DFT results

## ScZrNO2 [Imma, no. 74]
SCAN results
enthalpy of formation: -2.89 eV/atom

## GeIn2S4 [C2/m, no. 12]
r2SCAN results
enthalpy of formation: -0.56 eV/atom

## WSb4 [C2/c, no. 15]
rMS-RPBEl results
enthalpy of formation: 0.32 eV/atom

## PdNbSe [P2_13, no. 198]
MACE-MPA-0 (machine-learned potential) results
enthalpy of formation: -0.17 eV/atom

## TaIr3 [I4/mmm]
vdW-DF-cx results
remark: doubtful: it includes the strain energy of another functional's geometry
enthalpy of formation: -0.62 eV/atom

## Y2GaAlN4 [C2/m]
PET-OMat-S+D3(BJ) (machine-learned potential) results
enthalpy of formation: -1.21 eV/atom

## Sr2MgSe3 [Immm, no. 71]
LAK results
remark: doubtful: it includes the strain energy of another functional's geometry
enthalpy of formation: -1.89 eV/atom

## Co2BiSbO6 [R-3, no. 148]
r2SCAN results
enthalpy of formation: -1.29 eV/atom

## TaSiC2 [R3m, no. 160]
SCAN results
remark: doubtful: it includes the strain energy of another functional's geometry
enthalpy of formation: 0.37 eV/atom

## Ca2PdAu3Cd2 [P3m1, no. 156]
vdW-DF3-opt2 results
remark: doubtful: it includes the strain energy of another functional's geometry
enthalpy of formation: -0.61 eV/atom

## SnClI3 [P6_3mc, no. 186]
r²SCAN+D3(BJ) results
enthalpy of formation: -0.80 eV/atom

## TiCo2CuAl2 [Amm2, no. 38]
PBEsol results
enthalpy of formation: -0.46 eV/atom

## Cu6Pb [R-3m, no. 166]
HSE06 results
remark: doubtful: it includes the strain energy of another functional's geometry
enthalpy of formation: 0.12 eV/atom

## MoPd3 [R-3m, no. 166]
RPA@r²SCAN results
enthalpy of formation: -0.09 eV/atom

## MgLi2PbS4 [I-42m, no. 121]
PBEsol+D3 results
remark: doubtful: it includes the strain energy of another functional's geometry
enthalpy of formation: -0.99 eV/atom

## Ca2AuO2I [R-3m, no. 166]
AM05 results
remark: doubtful: it includes the strain energy of another functional's geometry
enthalpy of formation: -1.88 eV/atom

## Sr2CaSnO [P4/mmm, no. 123]
MS1 results
enthalpy of formation: -1.57 eV/atom

## Sr4CuAuAs2 [P4/mmm, no. 123]
MACE-MPA-0 (machine-learned potential) results
enthalpy of formation: -0.76 eV/atom

## U2Cu4Bi5 [I4/mmm, no. 139]
PBEsol results
remark: not the ground state
enthalpy of formation: 0.15 eV/atom

## SnGe12C3 [Pm, no. 6]
PBEsol results
enthalpy of formation: 0.44 eV/atom

## VFeAu4 [Cmmm, no. 65]
LDA results
remark: doubtful: it includes the strain energy of another functional's geometry
enthalpy of formation: 0.07 eV/atom

## CaZnSn [P63/mmc]
SG4 results
enthalpy of formation: -0.51 eV/atom

## Cs3KF4 [R3m]
PBEsol results
enthalpy of formation: -2.64 eV/atom

## IrGa [P6_3/mmc, no. 194]
RPA@r²SCAN results
enthalpy of formation: -0.17 eV/atom
lab value: IrGa (Pm-3m): formation enthalpy -86.6 kJ/mol (298 K, direct synthesis calorimetry)